Task: estimate the PBE+D3(BJ) result for BiBr₂CuI₂ [P2/m, No. 10] (at 4.5 GPa).
Answer: effective mass of electrons 0.37 m_e

Task: estimate the PBEsol result for ordered Nb₀.₅Ta₀.₅N [P6̄m2, No. 187] (on the lattice of HfTaN2).
Answer: D(E) averaged from about 0.2 eV below to about 0.2 eV above EF 0.206 states/eV per atom and average Fermi velocity 4.851 10⁵ m/s

Task: estimate the PBE result for BiLi₆O₆Rb [R3̄m, No. 166].
Answer: lowest optical phonon frequency at Γ (imaginary shown as negative) 80.41 cm^-1, average high-frequency dielectric constant 3.906 and mean long-wavelength refractive index 1.976

Task: estimate the PBE+D3(BJ) result for MoS₃SeW [P3m1, No. 156] (-1.2% uniaxial strain along [0001]).
Answer: average strain perpendicular to the loading direction 0.055 %

Q: What does PBE give for MnPdPt₂ [P4mm, No. 99] (on the lattice of MnPdCo2)?
A: The mean nearest-neighbor separation is 2.527 angstrom and the average distance from the Pt site to the atoms in its nearest-neighbour shell is 2.669 angstrom.

Task: estimate the PBEsol result for α-PbO2-type silica.
Answer: maximum phonon frequency at Γ (simulation cell) 903.3 cm^-1

Task: estimate the PBEsol result for GaAlN2 [P3m1] (+2% uniaxial strain along [11-20]).
Answer: lowest optical phonon frequency at Γ (imaginary shown as negative) 180.8 cm^-1, average high-frequency dielectric constant 5.163 and mean long-wavelength refractive index 2.272
As measured, Al0.5Ga0.5N (alloy, P63mc) has an electronic permittivity of 4.4 (film, in the basal plane, infrared ellipsometry).

Task: estimate the r²SCAN result for BaO₆PbSrTi [Pmm2, No. 25] (remark: doubtful).
Answer: harmonic mean of the directional hole effective masses 1.244 m_e

Q: What does PBEsol give for lanthanum titanium trioxide (LaTiO₃) [Pnma, No. 62] (on the lattice of LaLuO3)?
A: The D(E) averaged from about 0.4 eV below to about 0.4 eV above EF is 0.532 states/eV per atom.

Q: What does HSE06@PBE give for ClCsIK [R3m, No. 160] (+1.12% shear strain between [1-100] and [0001])?
A: The computed Eg is 4.7 eV.

Q: What does LDA give for FeGaO₃ [R3̄, No. 148]?
A: The highest spin magnetic moment among all atomic sites is 4.021 μ_B.
As measured, FeGaO3 (Pc2_1n, Pna21) has an ordered moment of 3.9 μB (for Fe, Fe1 site).

Q: What does PBEsol give for Ca3Li3SbPAs [P-6]?
A: The density is 3.204 g/cm³, the mean nearest-neighbor separation is 2.827 angstrom, the unit cell dimension a is 7.182 angstrom, the unit cell dimension c is 4.278 angstrom and the average distance from the Li site to its 12 nearest neighbors is 3.081 angstrom.

Q: What does LDA give for CCrTi [P3m1, No. 156] (on the lattice of TiWC)?
A: The magnetic moment per atom is 0.2 μ_B/atom.

Q: What does PBE give for CdO₆Y₂Zr [P2₁/c, No. 14] (+1.5% uniaxial strain along [100])?
A: The E_strain is 0.224 meV/atom and the stress along the uniaxial loading direction (positive for tension) is 0.536 GPa.

Q: What does LDA give for CaO₅PbTeTi₂ [Amm2, No. 38] (remark: doubtful: the gap is so narrow that the bands may be crossed or inverted)?
A: The computed Eg is 0.0 eV.

Task: estimate the PW91 result for In4P2AsSb [P-4m2].
Answer: computed Eg 0.0 eV